First-principles data

CdAs2 (space group I4122), neutral As interstitial, 24-atom cell, As-rich; vdW-DF-cx (remark: doubtful: it includes the strain energy of another functional's geometry); E_form: 1.54 eV
EuMg (space group Pm-3m, no. 221), (110) slab, 11.3-Å-thick slab; DFT-PBE (remark: doubtful); D(E) averaged from about 0.2 eV below to about 0.2 eV above EF: 1.626 states/eV per atom; spin polarisation of the electronic states near the Fermi level: 48.38 %
2H-gallium antimonide, (11-20) slab, 6.5-Å-thick slab; DFT-PBEsol; calculated band-gap energy: 0.45 eV [observed: GaSb (P63mc): band gap = 0.84 eV (nanostructure, monochromated valence EELS onset)]
β-Ge3N4 (space group P63/m), (0001) surface, 4.7 Å film; DFT-HSE06; valence band maximum below the vacuum level: 6.82 eV
Al3NiRu (space group I4mm, no. 107), (110) slab, 6.5-Å-thick slab; DFT-PBEsol; average distance from each atom to its closest neighbor: 2.474 Å; vertical distance between the film's topmost and bottommost nuclei: 4.606 Å; shortest interatomic distance d_min: 2.357 Å
CoTe2 (space group Pnnm), Cd substituting for Co, 1 in 8; DFT-PBEsol; lattice parameter a: 5.331 Å; b-axis lattice constant: 6.313 Å; c: 3.928 Å; average distance from the dopant site to its 6 nearest neighbors: 2.830 Å; relative variation of the volume per atom: 5.094 %
wurtzite gallium(III) nitride, neutral vacant Ga site (VGa), supercell size: 36 atoms; HSE06@PBE (remark: doubtful); cell spin magnetic moment: 3 μB
AlInMgO4 (space group R3m, no. 160), (11-20) slab, 4.9-Å-thick slab; DFT-PBEsol; average distance from each atom to its closest neighbor: 1.901 Å; vertical distance between the film's topmost and bottommost nuclei: 3.493 Å; shortest interatomic distance d_min: 1.781 Å
Ga3PAs2 (space group Imm2), (100) surface, 5.9 Å film; DFT-PBEsol; average distance from each atom to its closest neighbor: 2.379 Å; vertical distance between the film's topmost and bottommost nuclei: 4.474 Å; shortest interatomic distance d_min: 2.323 Å
ordered NiGe0.5Si0.5 (space group P2_1, no. 4); DFT-PBE; cell volume per atom: 12.4 Å³ per atom
MoTiS3Se (space group P3m1, no. 156), Sb on the S site (SbS) (site 3 of 3), substituted fraction x = 1/12; GFN1-xTB (tight binding) (remark: doubtful: it relaxed to a cell whose proportions differ from the given one's by over 8%); D(E) averaged from about 0.4 eV below to about 0.4 eV above EF: 0.440 states/eV per atom
CdI2-type hafnium disulphide, two-dimensional (2D) nanosheet, 1L nanosheet; DFT-PBE; conduction-band effective mass: 0.43 m_e
hexagonal chromium disilicide; DFT-PBE; cell volume per atom: 11.9 Å³ per atom [observed: volume = 12.02 Å³/atom (diffraction)]
AlInNSb (space group R3m, no. 160); DFT (LDA) (remark: doubtful); mean magnitude of the group velocity on the Fermi surface: 4.008 10⁵ m/s
BiSnSbTe4 (space group R3m, no. 160), two-dimensional (2D) nanosheet, 2L; rVV10 (remark: doubtful); valence band maximum below the vacuum level: 4.97 eV
GaAl2Li3O6 (space group C2/m, no. 12); DFT-PBEsol; calculated minimum vertical band gap: 5.430 eV